Calculated properties

PBE+U run on skutterudite Fe4EuSb12 finished: lattice parameter along the a axis = 9.209 Å [experimental value: a = 9.17 Å (polycrystal, powder X-ray diffraction)]
PBEsol run on Sn3HfSe8 (P-4m2, No. 115) finished: ρ = 6.295 g/cc, mean nearest-neighbor separation = 2.632 Å, lattice parameter along the a axis = 4.465 Å, lattice parameter c = 15.43 Å, mean Se-site bond distance (CN = 2) = 2.634 Å
PBEsol run on GaBAsSb (Immm, No. 71) finished: volume per atom = 18.1 Å³ per atom
LDA run on Ag2BiSn (P-6m2) finished: E_f = 0.17 eV/atom
r2SCAN run on NiNaKF4 (Fmm2, No. 42), -1% (110) biaxial strain finished: volume per atom = 13.6 Å³ per atom
r2SCAN run on Ge5Si2C3 (Cm) finished: shortest Ge nearest-neighbour distance = 1.924 Å, longest Ge bond length in the first coordination shell = 2.879 Å
PET-OMAD-S (machine-learned potential) run on bismuth tellurium iodide, two-dimensional (2D) nanosheet, ε_biax = +1.5% in plane (remark: without LO-TO splitting) finished: highest-frequency Γ mode without LO–TO splitting = 144 1/cm
PBEsol run on NbCs3O8 (I-42m, No. 121) finished: E_f = -1.51 eV/atom